{"formula": "rock-salt ZrN", "sg": "Fm-3m", "case": "+1.2% uniaxial strain along [001]", "xc": "r2SCAN meta-GGA", "volume [Å³/atom]": 12, "experiment": "unstrained ZrN (Fm-3m): volume = 11.99 Å³/atom (diffraction)"}
{"formula": "ordered Hf0.5Zr0.5STe", "sg": "P-3m1, #164", "xc": "rVV10", "volume [Å³/atom]": 27}
{"formula": "Ba1 O6 Os1 Ru1", "sg": "P312, #149", "xc": "r2SCAN meta-GGA", "remark": "doubtful", "volume [Å³/atom]": 15}
{"formula": "ordered In0.75Ga0.25P0.25As0.75", "sg": "Amm2, #38", "xc": "HSE06 hybrid DFT", "volume [Å³/atom]": 26}
{"formula": "Al4 Sb5 Sc1", "sg": "I-4, #82", "xc": "r2SCAN meta-GGA", "volume [Å³/atom]": 31}
{"formula": "O6 Pb3 Sn1", "sg": "R-3, #148", "xc": "r2SCAN meta-GGA", "volume [Å³/atom]": 14}
{"formula": "Ga2AlBP4", "sg": "P3m1", "case": "+1.5% biaxial strain in the (10-10) plane", "xc": "GGA-PBEsol", "volume [Å³/atom]": 18}
{"formula": "Cu2Al2Te3Se", "sg": "C2", "xc": "HSE06 hybrid DFT", "volume [Å³/atom]": 26}
{"formula": "Ca1 Cs2 S1 Te1", "sg": "Ima2, #46", "xc": "r2SCAN+D3(BJ)-ATM", "volume [Å³/atom]": 43}
{"formula": "ordered Sc0.5Al0.5N", "sg": "I4_1/amd, #141", "case": "at 12 GPa", "xc": "r2SCAN meta-GGA", "volume [Å³/atom]": 10}
{"formula": "ordered Zr0.5Ti1.5N", "sg": "Imma, #74", "case": "at 2 GPa", "xc": "r2SCAN meta-GGA", "volume [Å³/atom]": 13}
{"formula": "cinnabar HgTe", "case": "+2% (11-20) biaxial strain", "xc": "AM05", "remark": "doubtful: it relaxed to a cell whose proportions differ from the given one's by over 8%", "volume [Å³/atom]": 29, "experiment": "unstrained HgTe (F-43m): volume = 33.85 Å³/atom (diffraction)"}
{"formula": "Pd1 Pt1 S4", "sg": "P2/m, #10", "xc": "rVV10", "volume [Å³/atom]": 19}
{"formula": "ScRuCoP2", "sg": "I-4m2", "xc": "r2SCAN+rVV10", "volume [Å³/atom]": 14}
{"formula": "Ge1 Si2", "sg": "I-4m2, #119", "case": "-2% (001) biaxial strain", "xc": "GGA-PBEsol", "volume [Å³/atom]": 20}
{"formula": "C1 Si3", "sg": "R-3m, #166", "xc": "MACE-MPA-0 (machine-learned potential)", "volume [Å³/atom]": 15}